Calculated properties

Li2CdF6 (Fm-3m, no. 225) was studied in HSE06 (remark: doubtful: a missing or small moment may come from starting with too little spin, or none), where its density of states within about 0.2 eV of the Fermi level equals 0.599 states/eV per atom.
boron monoselenide (R-3m, no. 166) (+0.8% biaxial strain parallel to (0001)) was studied in r2SCAN+D3(BJ), where its computed smallest direct gap equals 3.146 eV.
Within r2SCAN, In2PbICl5 (P1, no. 1) is found to have an electron effective mass of 1.26 electron masses.
Within r2SCAN, CsMg4PAs2 (P4/mmm) (at 1.5 GPa) is found to have a change in volume of -4.472 %.
Within PBEsol on HSE06 bands + SOC, wurtzite zinc telluride (+2.4% shear deformation between [11-20] and [0001]) is found to have an electron mobility at 300 K (mean over directions) of 1257 cm²/(V s) and a hole mobility at 300 K (mean over directions) of 168.3 cm²/(V s). In experiments on ZnTe (F-43m), the hole mobility is 0.01 m²/(V s) (300 K, p-type). In experiments on unstrained ZnTe (zincblende, F-43m), the electron mobility is 340 cm²/(V s) (300 K, intrinsic).
Within GFN1-xTB (tight binding), WPtMo2S8 (P-6m2) (remark: doubtful: it relaxed to a cell whose proportions differ from the given one's by over 8%; without LO-TO splitting) is found to have a highest zone-center phonon of 440 cm⁻¹.
Within PBEsol, InGaAl2Sb3As (Cm, no. 8) is found to have a formation energy of -0.16 eV per atom.
AuIrSe2 (R-3m, no. 166) (in the AuIrS2 lattice) was studied in TPSSh, where its computed band gap equals 1.46 eV.
Within r2SCAN+SOC, HfNb2N (P4/nmm, no. 129) (+3% biaxial strain parallel to (001)) is found to have a volume of 15.6 Å³ per atom.
In5P4As (R3m, no. 160) was studied in AM05, where its volume equals 26.1 Å³ per atom.
NaBeAs (P4/nmm) was studied in r2SCAN, where its computed band gap equals 1.80 eV.
FrCdI3 (Pm-3m) was studied in r2SCAN, where its formation energy equals -1.26 eV per atom.
Within PBEsol+SOC, BaPd2Sn (R-3m, no. 166) (in the BaRh2Sn lattice) is found to have a density of states within about 0.2 eV of the Fermi level of 0.602 states/eV per atom.
Sn4SSeTe2 (R3m) (+1.2% biaxial strain in the (11-20) plane) was studied in PET-OMat-S (machine-learned potential), where its energy relative to the unstrained cell equals 1.618 meV/atom and its mean in-plane stress, positive in tension equals 0.664 GPa.
Within r2SCAN, Cu3AsS4 (Pmn21) is found to have a computed band gap of 0.16 eV. As measured, it has a band gap of 1.24 eV.
Ga5AlN4As2 (P3m1, no. 156) (in the Ga5AlN4P2 lattice) was studied in HISS, where its density of states within about 0.4 eV of the Fermi level equals 0.050 states/eV per atom.
α-AgGaO2 (R-3m) (-1% uniaxial strain along [0001]) was studied in PET-MAD-S 1.6 (machine-learned potential), where its energy relative to the unstrained cell equals 1.480 meV/atom and its uniaxial stress, positive in tension equals -3.909 GPa.
Within PET-OMat-S (machine-learned potential), Pb4SSe2Te (R3m, no. 160) (+3% biaxial strain parallel to (11-20)) is found to have a lowest optical phonon at the zone centre (negative if imaginary) of 22.64 cm⁻¹.
Within HISS, TaNiSi (F-43m, no. 216) (+2% biaxial strain parallel to (001)) is found to have a density of states within about 0.2 eV of the Fermi level of 0.454 states/eV per atom, a mean Fermi velocity of 5.556 10⁵ m/s, an energy relative to the unstrained cell of 10.21 meV/atom and a mean in-plane stress, positive in tension of 5.854 GPa.
MgLa2Zn3Al4 (P-4m2, no. 115) was studied in LDA, where its volume equals 19.7 Å³ per atom.
TaCo (Cmcm, no. 63) was studied in r2SCAN+rVV10, where its formation energy equals -0.15 eV per atom.
K2CuIrH6 (P-3m1, no. 164) (-0.5% biaxial strain parallel to (0001)) was studied in DD-r2SCANH, where its computed band gap equals 4.51 eV.
Within PBEsol, CoPtNi (Imm2, no. 44) is found to have a Poisson's ratio (Hill average) of 0.303, a longitudinal speed of sound in a polycrystal of 5.265 km/s, a transverse speed of sound in a polycrystal of 2.799 km/s and an elastic Debye temperature of 405.4 K.
Within AM05, MgCoB (P4/nmm, no. 129) is found to have a density of states within about 0.2 eV of the Fermi level of 0.213 states/eV per atom.